Calculated properties

r2SCAN run on CaRhNiSn2 (I-4m2) finished: computed energy band gap = 0.00 eV
PET-OMat-S (machine-learned potential) run on Sc-Zn compound ScZn5 (F-43m, No. 216) (remark: without LO-TO splitting) finished: top zone-centre optical mode = 270 1/cm
r2SCAN run on Mg2Cd2STe3 (Cm) finished: cell parameter a = 14.86 Å, unit-cell edge length b = 4.466 Å, unit cell dimension c = 7.734 Å, volumetric mass density = 4.528 g/cm3, average distance from each atom to its closest neighbor = 2.661 Å, cell angle beta (conventional cell) = 100.4 deg
AM05 run on YScCTe (P-3m1) finished: electronic DOS in a window of about ±0.2 eV centered on the Fermi energy = 0.269 states/eV per atom
r2SCAN run on GaAl5N5P (R3, No. 146) finished: elastic stiffness c13 = 84.78 GPa, elastic stiffness c33 = 329.1 GPa, elastic stiffness c44 = 89.13 GPa, Hill-averaged Poisson ratio = 0.254, Vickers hardness predicted by an empirical model = 15.45 GPa, longitudinal sound velocity v_l (polycrystalline) = 9.359 km/s
HSE06 run on Y-Pt-Zn-Al compound YPtZnAl2 (I4mm, No. 107) finished: electronic DOS in a window of about ±0.2 eV centered on the Fermi energy = 0.407 states/eV per atom
PBEsol+DMFT run on paramontroseite vanadium dioxide, -2.4% (010) biaxial strain finished: computed energy band gap = 0.00 eV [measured: unstrained VO2 (monoclinic M1, P21/c): band gap 0.6 eV]
PBEsol+SOC run on Mg5NiO6 (C2/m) (remark: doubtful) finished: orientationally averaged effective hole mass (harmonic average) = 1.675 m₀
PBEsol run on Li-Ag-Cu compound LiAg2Cu2 (Cmcm, No. 63) finished: speed of sound (shear waves, polycrystal) = 2.097 km/s, Debye temperature from elastic wave velocities = 291.7 K
rMS-RPBEl run on NbMoCN (R3m, No. 160), at p = 2.5 GPa finished: electronic DOS in a window of about ±0.2 eV centered on the Fermi energy = 0.369 states/eV per atom, Fermi-surface average of v_F = 5.463 10⁵ m/s
HISS run on In4Al3NP6 (R3m, No. 160) finished: conduction-band effective mass = 0.24 m₀
PBEsol run on ZnScAlSSe3 (P1) (remark: without LO-TO splitting) finished: top zone-centre optical mode = 406 1/cm
r²SCAN+D3(BJ) run on YAlSi (yttrium aluminum silicide) (Cmcm, No. 63) finished: formation energy = -0.51 eV atom⁻¹
HISS run on TaAs (I41md) finished: mean atomic volume = 17.0 A^3/atom
vdW-DF3-opt1 run on Ge4F4I3Br (Cm, No. 8) finished: formation energy = -1.39 eV atom⁻¹
SevenNet-l3i5 (machine-learned potential) run on BaMgTeSe (Pm) finished: compression modulus = 36 GPa
r²SCAN+SOC run on Ba2Br5 (barium bromide) (Ibam, No. 72), -0.75% (001) biaxial strain finished: electronic DOS in a window of about ±0.4 eV centered on the Fermi energy = 0.224 states/eV per atom
CAM-B3LYP+SOC run on CsAgPo (P4/nmm, No. 129) finished: computed E_g (direct) = 2.426 eV
r2SCAN run on LaAg2Al2 (I4/mmm), +1% uniaxial strain along [110] finished: electronic DOS in a window of about ±0.2 eV centered on the Fermi energy = 0.547 states/eV per atom, energy difference ΔE with respect to the unstrained lattice = 0.426 meV per atom, stress along the uniaxial loading direction (positive for tension) = 0.669 GPa
LDA run on LuAlSi2 (lutetium aluminum silicide) (P-3m1, No. 164) (remark: doubtful) finished: electronic DOS in a window of about ±0.2 eV centered on the Fermi energy = 0.294 states/eV per atom
PBEsol run on SrCaAg4S4 (strontium calcium silver sulfide) (C2/m, No. 12), fixed BaCaAg4S4 cell (remark: without LO-TO splitting) finished: top zone-centre optical mode = 257 1/cm
r2SCAN run on Zr-Pd-Ga compound ZrPd5Ga (P4/mmm, No. 123) finished: basal-plane ρ_e-ph at 300 K = 5.729 micro-ohm cm, phonon-limited resistivity along the c axis at 300 K = 8.617 micro-ohm cm, total EPC strength λ = 0.089, electron MFP at 300 K = 40.62 nm
HSE03 run on Cu2ZnSnSe3S (Cm, No. 8) finished: computed energy band gap = 0.61 eV [measured: Cu2ZnSn(S0.25Se0.75)4 (alloy, kesterite, I-4): optical gap 1.1 eV (film, solar cell absorber, S/(S+Se) ratio by EDS, external quantum efficiency)]
r2SCAN run on V-Mo-Ir-Au compound VMoIrAu (Pmmm, No. 47), fixed VMoIrRh cell finished: electronic DOS in a window of about ±0.2 eV centered on the Fermi energy = 0.649 states/eV per atom, Fermi-surface average of v_F = 4.011 10⁵ m/s, Drude ħω_p (rms average over x, y and z) = 5.386 eV, direction-averaged ρλ = 9.428 10⁻¹⁶ Ω m²
PBEsol run on RbK2Ag3Sb2 (R-3m) (remark: doubtful) finished: static dielectric constant κ = 13.4
PBEsol run on Sc3SiC (Pm-3m, No. 221) finished: electronic DOS in a window of about ±0.2 eV centered on the Fermi energy = 0.451 states/eV per atom, VRH shear modulus G = 92.56 GPa, Hill-averaged Young's modulus = 219.2 GPa, elastic stiffness c11 = 272.6 GPa, elastic stiffness c12 = 36.97 GPa, elastic stiffness c44 = 78.71 GPa
revPBE0 run on MgZn2In2Se6 (magnesium zinc indium selenide) (P1, No. 1), (100) biaxial strain, ε_∥ = +2%, ε_⊥ = 0 finished: computed energy band gap = 2.63 eV
rMS-RPBEl run on Nb-W compound Nb4W5 (P-3m1, No. 164) finished: mean atomic volume = 16.6 A^3/atom
r²SCAN+rVV10 run on cubic Mn2RuSn (F-43m, No. 216), -0.5% (111) biaxial strain finished: electronic DOS in a window of about ±0.2 eV centered on the Fermi energy = 0.313 states/eV per atom, Fermi-surface average of v_F = 4.967 10⁵ m/s, degree of spin polarisation around E_F = 68.63 %, largest atomic spin magnetic moment = 3.981 Bohr magnetons
HSE06 run on Ba3Au2Zn2As4 (barium gold zinc arsenide) (P-3m1, No. 164), uniaxial [1-100] strain of +1.5% finished: computed E_g (direct) = 0.165 eV, energy difference ΔE with respect to the unstrained lattice = 1.978 meV per atom, stress along the uniaxial loading direction (positive for tension) = 1.491 GPa
HSE06 run on Au3CoNi2O6 (gold cobalt nickel oxide) (C2/m, No. 12) (remark: not the ground state) finished: magnetization M = 0.32 Bohr magnetons per atom
BEEF-vdW run on WMoS2Se2 (P-6m2, No. 187) finished: compression modulus = 36 GPa